Task: estimate the PET-OMAD-S (machine-learned potential) result for delta-NW (P-6m2).
Answer: bulk modulus 361 GPa
When it is measured, the bulk modulus is 342 GPa (powder, hydrostatic volume compression).

Task: estimate the PET-OMAD-S (machine-learned potential) result for rhombohedral ordered MgS₀.₅Te₀.₅ (R3m).
Answer: bulk modulus 42 GPa

Task: estimate the PET-OMat-S (machine-learned potential) result for cubic CCd₃Sc (Pm-3m) (on the lattice of ScAg3C).
Answer: bulk modulus 145 GPa

Task: estimate the PBE+D3(BJ) result for 2H-S₂Sn.
Answer: bulk modulus 36 GPa
When it is measured, the bulk modulus is 27.9 GPa.